First-principles data

formula; space group; case; method; volume [Å³/atom]; observed
monoclinic Si₅C₇; Cm, no. 8; (010) biaxial strain, ε = -0.5%; DFT (r2SCAN); 10.4; -
MgI2; P4/mmm; -; PBE+D3(BJ); 47.2; MgI2 (P-3m1): volume 34.18 Å³/atom (150 K, diffraction)
rhombohedral GaScO₃; R3c, no. 161; -; PET-MAD-S 1.6+D3(BJ) (machine-learned potential); 10.6; -
orthorhombic WTiSi₄; F222, no. 22; -; MACE-MPA-0 (machine-learned potential); 13.7; -
hexagonal AgC₆; P6/mmm, no. 191; -; DFT (r2SCAN); 13.9; -
monoclinic BiSb₃Se₂Te₄; Cm, no. 8; (001) biaxial strain, ε = -1.6%; DFT (PBEsol); 30.0; -
rhombohedral ZrScH₄; R3̄m, no. 166; -; PET-MAD-S 1.6 (machine-learned potential); 9.2; -
rhombohedral Ni₂CoFe₂; R3̄m, no. 166; -; DFT (PBEsol); 10.7; -
wurtzite SiC; -; under uniaxial strain of -1.2% in the [11̄00] direction; GFN1-xTB (tight binding); 11.2; unstrained SiC (P63mc): volume 10.34 Å³/atom (diffraction)
monoclinic NiMn₂Ba₂F₁₀; C2/m, no. 12; -; PBE+U; 14.7; -
monoclinic AuAgK₄P₂; Cm, no. 8; -; PET-MAD-S 1.6 (machine-learned potential); 27.8; -
trigonal Mo₂Fe; P3̄m1, no. 164; P3̄m1-type order, 67% pairs of dissimilar atoms; DFT (PBEsol); 13.9; -
ScSn2NbO6; P4/mmm; -; DFT (PBEsol); 13.1; -
tetragonal HfSrSe₃; P4mm, no. 99; -; DFT (r2SCAN); 28.5; -
Mg5Cd3S8; P-4; +0.5% uniaxial strain along [100]; WC; 23.8; -
monoclinic In₈N₇As; Cm, no. 8; (100) biaxial strain, ε = +2%; PET-MAD-S 1.6 (machine-learned potential); 17.2; -
HfSiO4; P-421m; -; SevenNet-0 (machine-learned potential); 10.3; HfSiO4 (I41/amd): volume 10.73 Å³/atom (diffraction)
In2Ga2SSe3; P3m1; -; MACE-MPA-0+D3(BJ) (machine-learned potential); 26.7; -
tetragonal Pd₃Ru₃Sc₂C₂; P4̄m2, no. 115; -; DFT (r2SCAN); 13.8; -
trigonal InAg; P3m1, no. 156; (0001) biaxial strain, ε = +2.4%; DFT (r2SCAN); 21.5; -
NaGe3P3; Pmc21; -; DFT (PBE); 23.5; volume 22.51 Å³/atom (93 K, diffraction)
trigonal AlGa₇N₈; P3m1, no. 156; (0001) biaxial strain, ε = -1%; GFN1-xTB (tight binding); 12.7; -
trigonal PbGe₇; P3m1, no. 156; -; GFN1-xTB (tight binding); 26.2; -
tetragonal WO₃; P4/nmm, no. 129; -; PET-OMAD-S (machine-learned potential); 13.9; volume 13.83 Å³/atom (diffraction)